Computed values

| Crystal | Symmetry | Functional | Remark | Atomic volume [Å^3/atom] | measured |
|---|---|---|---|---|---|
| IrNiCuAg4 | Cm | DFT (PBEsol) | - | 15 | - |
| Co4 Ga3 Hf1 | P4/mmm | r2SCAN meta-GGA | - | 12 | - |
| Mo1 Nb2 Ta1 W12 | Fmmm | r2SCAN meta-GGA | - | 16 | - |
| Ag4 Al1 Ga3 Te8 | Cm | r2SCAN meta-GGA | - | 31 | - |
| Ag3 Cu1 P4 Se4 | Pm | r2SCAN meta-GGA | - | 22 | - |
| IrPdNi2Si2 | P4mm | r2SCAN meta-GGA | - | 12 | - |
| Hg1 Mg3 Se1 Te3 | R3m | PBEsol+D3 | - | 31 | - |
| Mg1 Pd4 Sc1 Sn2 | R-3m | PET-OMat-S (machine-learned potential) | - | 18 | - |
| TaNbRu | Fmm2 | DFT-LDA | - | 16 | - |
| Y2CoMnO6 | P21/c | PET-OMat-S (machine-learned potential) | - | 11 | - |
| TaNb4Ge3 | I4/mcm | r2SCAN meta-GGA | - | 17 | - |
| Ag7 Ga2 Zn2 | Imm2 | PET-OMAD-S (machine-learned potential) | doubtful: it relaxed to a cell whose proportions differ from the given one's by over 8% | 16 | - |
| Ge1 Pd1 Ti1 | P63mc | DFT (PBEsol) | - | 16 | Ge1 Pd1 Ti1 (P-62m): volume 15.52 Å³/atom (293 K, diffraction) |
| PdRhRu12 | P2/m | GFN1-xTB (tight binding) | - | 14 | - |
| Ti3Cr2N5 | Immm | r2SCAN meta-GGA | - | 9 | - |
| Al3 Ir1 Nb2 | P63/mmc | DFT (PBEsol) | - | 15 | - |